DFT results

According to LDA, CdCl2 [P-3m1] has a calculated band-gap energy of 3.40 eV. In experiments on CdCl2 (phase not stated), the band gap is 6.7 eV (35 K, approximate, onset of interband transition above exciton peak, reflectance).
According to MS2, Hf3Si3N8 [Pm] has a calculated band-gap energy of 2.39 eV.
According to LDA, PdSeS [P2_1/c] (ε_[001] = +1%, uniaxial) has a calculated band-gap energy of 0.00 eV. In experiments on unstrained PdSeS (PdS2 type), the band gap is 0.65 eV.
According to PBE0, Ta2O5 [C2/m] (ε_biax = +2% in the (100) plane) has a calculated band-gap energy of 5.32 eV. In the lab, unstrained Ta2O5 (Amm2) shows a band gap of 4.0 eV (powder, diffuse reflectance).